Simulation summary

When Fe6InGaB (#174) (without spin polarization) is calculated with DFT-LDA, the density of states N(E) averaged over approximately EF ± 0.2 eV is 2.036 states/eV per atom. We ran r2SCAN+SOC on delafossite PdCoO2 (R-3m) and found that its density of states N(E) averaged over approximately EF ± 0.2 eV is 0.123 states/eV per atom. We ran HSE on Co2Cu3Pt3 (Pm) and found that its density of states N(E) averaged over approximately EF ± 0.2 eV is 0.317 states/eV per atom, its near-EF spin polarization is -19.24 % and its largest single-site spin moment (m_max) is 2.416 μB. We ran GGA-PBEsol on Zr3Ir2PdGaAl2 (#38) and found that its density of states N(E) averaged over approximately EF ± 0.2 eV is 0.447 states/eV per atom. We ran r²SCAN on cubic Laves phase NpOs2 and found that its density of states N(E) averaged over approximately EF ± 0.2 eV is 1.051 states/eV per atom, its Voigt–Reuss–Hill shear modulus is 50.30 GPa, its Hill Young's modulus EH is 140.3 GPa, its largest single-site spin moment (m_max) is 3.250 μB, its Poisson's ratio (Voigt–Reuss–Hill average) is 0.395 and its longitudinal wave velocity of the polycrystalline aggregate is 3.886 km s⁻¹. In the lab, it shows an ordered moment of 0.4 μB (polycrystal, for Np, Mössbauer hyperfine field). When Mn4ZnGaN2 (#187) is calculated with GGA-PBEsol, the density of states N(E) averaged over approximately EF ± 0.2 eV is 0.633 states/eV per atom, the near-EF spin polarization is -38.99 % and the largest single-site spin moment (m_max) is 1.827 μB. When Au3In2 (#164) ((10-10) plane strained biaxially by +0.8%) is calculated with HSE, the density of states N(E) averaged over approximately EF ± 0.2 eV is 0.225 states/eV per atom, the E(ε) − E(0) is -0.013 meV/atom and the mean in-plane stress σ∥ (positive = tensile) is -0.079 GPa. We ran LDA (VWN) on GePt2S4Se2 (#156) and found that its density of states N(E) averaged over approximately EF ± 0.2 eV is 0.182 states/eV per atom. We ran GGA-PBEsol on Zn2Si (#225) and found that its density of states N(E) averaged over approximately EF ± 0.2 eV is 0.220 states/eV per atom and its average electron speed at the Fermi level is 10.11 10⁵ m/s. When B11 TiAu ((001) plane strained biaxially by -2%) is calculated with rSCAN, the density of states N(E) averaged over approximately EF ± 0.2 eV is 0.467 states/eV per atom, the average electron speed at the Fermi level is 4.458 10⁵ m/s and the mean in-plane stress σ∥ (positive = tensile) is -2.817 GPa. We ran HSE on DyCoGa5 (#123) and found that its density of states N(E) averaged over approximately EF ± 0.2 eV is 0.204 states/eV per atom, its near-EF spin polarization is -4.44 % and its largest single-site spin moment (m_max) is 4.980 μB. When TiNb2TaC4 (#10) (in the unit cell of TiW2TaC4) is calculated with BEEF-vdW, the density of states N(E) averaged over approximately EF ± 0.2 eV is 0.331 states/eV per atom. We ran SCAN+rVV10 on Zr2V2C3 (#160) and found that its density of states N(E) averaged over approximately EF ± 0.2 eV is 0.470 states/eV per atom. When Ir4AuSn5 (#123) is calculated with BEEF-vdW (remark: doubtful), the density of states N(E) averaged over approximately EF ± 0.2 eV is 0.606 states/eV per atom. We ran GGA-PBEsol on BaPdAuGa (#160) (in the unit cell of BaPdCuGa) and found that its density of states N(E) averaged over approximately EF ± 0.2 eV is 0.550 states/eV per atom, its average electron speed at the Fermi level is 5.586 10⁵ m/s, its Voigt–Reuss–Hill shear modulus is 25.29 GPa, its Hill Young's modulus EH is 68.24 GPa, its C11 is 129.5 GPa and its C12 is 65.15 GPa. We ran optPBE-vdW on GdMn2Si2 (I4/mmm) (+0.8% biaxial strain in the (001) plane) and found that its density of states N(E) averaged over approximately EF ± 0.2 eV is 0.600 states/eV per atom, its near-EF spin polarization is -20.61 %, its largest single-site spin moment (m_max) is 6.744 μB, its E(ε) − E(0) is 1.269 meV/atom and its mean in-plane stress σ∥ (positive = tensile) is 1.691 GPa. When OsAg2CuO4 (#10) is calculated with TASK, the density of states N(E) averaged over approximately EF ± 0.2 eV is 0.457 states/eV per atom. We ran MS2 on Pd3In (Fm-3m) and found that its density of states N(E) averaged over approximately EF ± 0.2 eV is 0.410 states/eV per atom and its average electron speed at the Fermi level is 6.700 10⁵ m/s. When La4Ir3Ge (#25) (P = 3 GPa) is calculated with GGA-PBEsol, the density of states N(E) averaged over approximately EF ± 0.2 eV is 0.557 states/eV per atom. We ran r2SCAN+SOC on MgY2 (#139) and found that its density of states N(E) averaged over approximately EF ± 0.2 eV is 1.313 states/eV per atom and its average electron speed at the Fermi level is 2.103 10⁵ m/s. When Ba2MoAgO6 (#12) is calculated with optB88-vdW, the density of states N(E) averaged over approximately EF ± 0.2 eV is 0.371 states/eV per atom. When SnAl2C (#166) (in the unit cell of GaAl2C) is calculated with MS2, the density of states N(E) averaged over approximately EF ± 0.2 eV is 0.201 states/eV per atom and the average electron speed at the Fermi level is 11.39 10⁵ m/s. We ran HSE on Mn6NiBi2 (P-62m) and found that its density of states N(E) averaged over approximately EF ± 0.2 eV is 0.169 states/eV per atom and its largest single-site spin moment (m_max) is 4.486 μB. When MgIr2Al2 (#59) is calculated with MS1, the density of states N(E) averaged over approximately EF ± 0.2 eV is 0.283 states/eV per atom. We ran DFT-LDA on ZrIr2Co (P4/mmm) (remark: doubtful: the average over energy may be far from the value at the Fermi level itself, and can even change the other way) and found that its density of states N(E) averaged over approximately EF ± 0.2 eV is 0.980 states/eV per atom. We ran MGGAC on In3Ga2N4As (#119) and found that its density of states N(E) averaged over approximately EF ± 0.2 eV is 0.097 states/eV per atom. When Ta4Al3 (I4/mmm) is calculated with GGA-PBEsol, the density of states N(E) averaged over approximately EF ± 0.2 eV is 0.688 states/eV per atom. We ran r2SCAN-L on Ti3Au2In (P4/mmm) (at 4 GPa) and found that its density of states N(E) averaged over approximately EF ± 0.2 eV is 0.772 states/eV per atom and its near-EF spin polarization is 10.89 %. We ran mBEEF on Ni4Au5 (#139) and found that its density of states N(E) averaged over approximately EF ± 0.2 eV is 0.669 states/eV per atom and its largest single-site spin moment (m_max) is 0.796 μB. We ran DFT-LDA on YAgCuZn (#216) and found that its density of states N(E) averaged over approximately EF ± 0.2 eV is 0.707 states/eV per atom and its average electron speed at the Fermi level is 4.841 10⁵ m/s. We ran AM05 on V2Rh3Pt (#65) (sheared by +1.5% between the [010] and [001] axes) and found that its density of states N(E) averaged over approximately EF ± 0.2 eV is 0.997 states/eV per atom. We ran GGA-PBEsol on Rh3Ni7 (C2/m) (+2% biaxial strain in the (100) plane, other dimensions held) and found that its density of states N(E) averaged over approximately EF ± 0.2 eV is 1.681 states/eV per atom, its near-EF spin polarization is -40.80 %, its largest single-site spin moment (m_max) is 0.718 μB, its E(ε) − E(0) is 13.81 meV/atom and its mean in-plane stress σ∥ (positive = tensile) is 9.756 GPa.